First-principles data

| compound | space group | system | theory | result | measured |
|---|---|---|---|---|---|
| CoCuAl | P3m1 | - | PET-OMat-S (machine-learned potential) | G_Hill 52.29 GPa; Young's modulus E in the Hill approximation 138.7 GPa; C11 210.6 GPa; C12 100.2 GPa; C13 78.81 GPa; C33 260.8 GPa | - |
| Cd3SeTe2 | I-4m2 | - | SevenNet-0 (machine-learned potential) | G_Hill 9.96 GPa; Young's modulus E in the Hill approximation 27.36 GPa; C11 50.16 GPa; C12 24.36 GPa; C13 32.20 GPa; C33 45.87 GPa | - |
| NiAg | P6̄m2, #187 | - | EAM (force field) | G_Hill 36.25 GPa; Young's modulus E in the Hill approximation 99.24 GPa; C11 177.2 GPa; C12 110.6 GPa; C13 89.11 GPa; C33 201.5 GPa | - |
| AsBiO₄ | Cmcm, #63 | - | CHGNet 0.3.0 (machine-learned potential) | G_Hill 19.09 GPa; Young's modulus E in the Hill approximation 49.93 GPa; Voigt-Reuss-Hill Poisson ratio ν_VRH 0.308; isotropic aggregate V_P 3.405 km s⁻¹; polycrystalline transverse sound velocity 1.794 km s⁻¹; Debye temperature Θ_D from the average sound velocity 235.8 K | - |
| galena (PbS) | - | rock-salt (B1) input geometry | PBEsol | G_Hill 33.17 GPa; Young's modulus E in the Hill approximation 84.10 GPa; C11 149.0 GPa; C12 15.95 GPa; C44 19.98 GPa; Voigt-Reuss-Hill Poisson ratio ν_VRH 0.268 | shear modulus 31.9 GPa (295 K, Voigt-Reuss-Hill average of measured elastic constants), Young's modulus 70.2 GPa (300 K, ultrasonic pulse-echo), C11 127 GPa (galena, single crystal, 298 K), C12 29.8 GPa (cubic), C44 25 GPa (single crystal), Poisson's ratio 0.27 (polycrystal, PECS sintered) |
| Pb₄MgSnTe₆ | P3̄m1, #164 | keeping the Pb₄CdSnTe₆ lattice | PBE | G_Hill 21.53 GPa; Young's modulus E in the Hill approximation 54.42 GPa; C11 63.66 GPa; C12 22.86 GPa; C13 28.48 GPa | - |
| Cu | Fm-3m | - | PET-OMat-S (machine-learned potential) | G_Hill 48.92 GPa; Young's modulus E in the Hill approximation 131.9 GPa; C11 177.8 GPa; C12 128.9 GPa; C44 77.51 GPa; Voigt-Reuss-Hill Poisson ratio ν_VRH 0.349 | shear modulus 46 GPa (fcc), Young's modulus 125 GPa (annealed), C11 168 GPa (fcc, single crystal, 298 K), C12 123 GPa (fcc, single crystal, 298 K), C44 75.6 GPa (single crystal, 300 K, ultrasonic pulse-echo), Poisson's ratio 0.33 (polycrystal, cast) |
| ordered InTe₀.₂₅Se₀.₃₇₅S₀.₃₇₅ | P3m1, #156 | - | PET-OMat-S+D3(BJ) (machine-learned potential) | G_Hill 14.98 GPa; Young's modulus E in the Hill approximation 38.27 GPa; C11 62.11 GPa; C12 23.29 GPa; C13 14.67 GPa; C33 38.57 GPa | - |